Computed values

- rhombohedral strontium carbonate [R32]: PBEsol atomic volume 14.3 Å³ per atom; vs lab value: SrCO3 (Pnma): volume = 12.76 Å³/atom (diffraction)
- orthorhombic YRuAu [Imma]: PBEsol atomic volume 18.5 Å³ per atom
- rhombohedral PtSSe [R3m], R3m-type order, 12% pairs of dissimilar atoms: r2SCAN+D3(BJ) atomic volume 20.5 Å³ per atom
- rock-salt RbF [Fm-3m], +1% uniaxial strain along [110]: PET-OMat-S+D3(BJ) (machine-learned potential) atomic volume 22.8 Å³ per atom; vs lab value: unstrained RbF (Fm-3m): volume = 22.43 Å³/atom (diffraction)